formula & space group & case & experiment & theory & remark & result \\
\hline
BeNaAgSiSe$_{4}$ & I$\bar{4}$, No. 82 & -2.4% strain along [110], no Poisson relaxation & - & DFT-HSE06 & - & calculated energy band gap 2.69 eV \\
La$_{4}$C$_{4}$S$_{3}$O & Cm, No. 8 & - & - & MACE-MPA-0+D3(BJ) (machine-learned potential) & - & Debye temperature derived from elastic moduli 252.2 K \\
Ba$_{2}$RuRhSi$_{2}$ & P$\bar{4}$m2, No. 115 & - & - & DFT-PBEsol & - & lowest ω$_{opt}$(Γ) (< 0 if imaginary) 69.34 cm^-1 \\
PbGe$_{3}$Si & Imm2, No. 44 & -1.5% [010] uniaxial strain & - & DFT-r2SCAN & - & lowest ω$_{opt}$(Γ) (< 0 if imaginary) 32.25 cm^-1 \\
Ni$_{2}$Te & Cmcm, No. 63 & +1% isotropic strain within the (010) plane & - & PBEsol+DMFT & - & max. long-lived d moment (PM state) 0.168 μ_B; maximum equal-time d-shell moment 1.012 μ_B; quasi-particle mass in units of the bare band mass 1.585 \\
FeIr$_{5}$ & Cmmm, No. 65 & +1.2% [100] uniaxial strain & - & TPSS & - & calculated energy band gap 0.00 eV \\
Y$_{2}$TiNbGe$_{2}$ & P$\bar{4}$m2, No. 115 & keeping the Sc$_{2}$TiNbGe$_{2}$ lattice & - & DFT-HSE06 & - & calculated energy band gap 0.00 eV \\
zircon-type ScVO$_{4}$ & - & at 6 gigapascals & - & HSE06+BSE & - & lowest direct exciton binding energy 0.447 eV; refractive index at 589 nm including excitonic effects 2.304 \\
Ca$_{2}$AgIn & P4/mmm, No. 123 & - & - & DFT-HSE06 & - & DOS near E$_{F}$ (about ±0.2 eV) 0.582 states/eV per atom \\
PtCu$_{2}$In & P4/mmm, No. 123 & - & - & MACE-MPA-0 (machine-learned potential) & - & formation energy -0.21 eV atom⁻¹ \\
NaTbO$_{2}$ & I4$_{1}$/amd, No. 141 & - & - & DFT-PBEsol & - & formation energy -2.82 eV atom⁻¹ \\
Zr$_{8}$AgAuIn$_{2}$ & C2/m, No. 12 & +3% isotropic strain within the (001) plane & - & DFT-PBEsol & without LO-TO splitting & highest optical phonon frequency at Γ 206 cm^-1 \\
HgZn$_{3}$S$_{2}$Te$_{2}$ & R3m, No. 160 & - & - & DFT-r2SCAN & - & formation energy -0.56 eV atom⁻¹ \\
BaSrSeSO$_{8}$ & P3m1, No. 156 & +0.5% isotropic strain within the (10$\bar{1}$0) plane & - & DFT-r2SCAN & - & lowest ω$_{opt}$(Γ) (< 0 if imaginary) -64.22 cm^-1; mean high-frequency relative permittivity 2.431; zero-frequency electronic refractive index (directional average) 1.559 \\
LiBeAs & P$\bar{6}$m2, No. 187 & - & LiBeAs (ZrSiS type, P4/nmm): density 3.41 g/cm³ (single crystal) & DFT-r2SCAN & - & theoretical density 3.530 g/cm3; mean nearest-neighbour distance 2.454 Å; lattice constant a 3.971 Å; lattice parameter c 3.131 Å; average of the 12 shortest interatomic distances from the Be site 2.776 Å \\
TeAsBr & P6$_{3}$mc, No. 186 & - & - & r²SCAN+D3(BJ) & - & harmonic mean of the directional hole effective masses 0.657 m0 \\
TaRh$_{2}$Cu & Fm$\bar{3}$m, No. 225 & - & - & r²SCAN+D3(BJ) & - & cell volume per atom 14.0 Å^3/atom \\
NaPdO6Br & P312 & - & - & DFT-PBEsol & - & static dielectric constant κ 9.5 \\
SrMg$_{4}$ & Fmmm, No. 69 & - & - & HSE12s & - & calculated energy band gap 0.00 eV \\
YScIn$_{2}$N$_{4}$ & C2/m, No. 12 & +1.2% isotropic strain within the (001) plane & - & r²SCAN+rVV10 & - & calculated energy band gap 2.21 eV \\
MgMoO$_{4}$ & I4$_{1}$/a, No. 88 & - & - & DFT-HSE06 & - & lowest ω$_{opt}$(Γ) (< 0 if imaginary) 48.67 cm^-1 \\
TiPtCuIn & F$\bar{4}$3m, No. 216 & - & - & DFT-HSE06 & - & stiffness matrix element C44 85.20 GPa; Poisson's ratio (Hill) 0.386 \\
tetragonal BaTiO$_{3}$ & P4mm, No. 99 & (110) plane strained biaxially by -2.4%, remaining dimensions unchanged & unstrained BaTiO3 (P4mm): highest zone-centre phonon 515 cm⁻¹ (single crystal, Raman) & SOGGA & without LO-TO splitting & highest optical phonon frequency at Γ 514 cm^-1 \\
Eu$_{2}$CdBi$_{2}$ & Cmc2$_{1}$, No. 36 & - & - & TASK & - & magnetic moment 2.80 Bohr magnetons per atom \\
Pd$_{2}$CuGa & P4/mmm, No. 123 & - & - & PET-OMat-S (machine-learned potential) & - & stiffness matrix element C44 72.02 GPa; Poisson's ratio (Hill) 0.333; longitudinal wave velocity of the polycrystalline aggregate 4.684 km/s; isotropic aggregate V$_{S}$ 2.345 km/s; Debye temperature derived from elastic moduli 323.6 K \\
Cs$_{2}$LiTlCl$_{6}$ & Fm$\bar{3}$m, No. 225 & +0.5% isotropic strain within the (001) plane & - & DFT-HSE06 & - & calculated energy band gap 2.83 eV \\
chalcopyrite CuGaTe$_{2}$ & - & -3% [110] uniaxial strain & - & MACE-MPA-0+D3(BJ) (machine-learned potential) & - & E$_{strain}$ 5.081 meV atom⁻¹; σ$_{uniaxial}$ (tensile > 0) -1.994 GPa \\
PuCl$_{3}$ & P6$_{3}$/m, No. 176 & (0001) plane strained biaxially by +4.5%, remaining dimensions unchanged & - & PBEsol+SOC & - & magnetic moment 1.17 Bohr magnetons per atom \\
LuIn$_{2}$Te$_{2}$S$_{2}$ & Cm, No. 8 & - & - & DFT-r2SCAN & - & formation energy -0.96 eV atom⁻¹ \\
YTlSSe & P-6m2 & -3.6% uniaxial strain along [0001] & - & GLLB-SC & - & calculated lowest direct band-gap energy E$_{dir}$ 3.333 eV \\
rhombohedral ZnB₂GeO₆ & R3̄ & - & - & AM05 & - & calculated energy band gap 3.83 eV \\
CaLaGa$_{4}$ & Imm2, No. 44 & - & - & vdW-DF-C09 & - & formation energy -0.62 eV atom⁻¹ \\